Computed values

Task: estimate the SevenNet-l3i5 (machine-learned potential) result for CoNi₂Sn (space group P4/mmm, tetragonal).
Answer: mean atomic volume 13.0 Å³/atom

Task: estimate the PET-OMat-S (machine-learned potential) result for LaZn2SbAs (space group P4/nmm).
Answer: mean atomic volume 23.4 Å³/atom

Q: What does rigid-ion Morse (force field) give for Ba₆SnO₈ (space group Fm3̄m, cubic) (+3% biaxial strain in the (001) plane)?
A: The mean atomic volume is 21.9 Å³/atom.

Q: What does PET-OMAD-S (machine-learned potential) give for Ga₅Al₃As₈ (space group R3m, rhombohedral)?
A: The mean atomic volume is 22.8 Å³/atom.

Task: estimate the HSE result for LaY₂Lu₃O₉ (space group Cm, monoclinic).
Answer: mean atomic volume 13.8 Å³/atom

Q: What does r²SCAN give for Pt₂In₃ (space group P3̄m1, trigonal) (-3% uniaxial strain along [0001])?
A: The mean atomic volume is 20.0 Å³/atom.

Q: What does r²SCAN give for Rh (space group R3̄m, rhombohedral) (at 3 GPa)?
A: The mean atomic volume is 13.7 Å³/atom.
When Rh (Fm-3m) at ambient pressure is measured, the volume is 13.75 Å³/atom (diffraction).

Q: What does MACE-MPA-0 (machine-learned potential) give for Mo₂Ru (space group P3̄m1, trigonal)?
A: The mean atomic volume is 15.1 Å³/atom.

Q: What does SevenNet-0 (machine-learned potential) give for Sc₄BiSe₃ (space group P2/c, monoclinic)?
A: The mean atomic volume is 22.5 Å³/atom.

Task: estimate the HSE result for SrSnS3 (space group Pm-3m).
Answer: mean atomic volume 24.7 Å³/atom

Q: What does r2SCAN+D3(BJ) give for C18H12Cl4 (space group P-1)?
A: The mean atomic volume is 11.7 Å³/atom.

Q: What does GGA-PBEsol give for YSi₂ (space group P6/mmm, hexagonal) (+2% uniaxial strain along [0001])?
A: The mean atomic volume is 18.8 Å³/atom.
When unstrained YSi2 (P6/mmm) is measured, the volume is 17.71 Å³/atom (diffraction).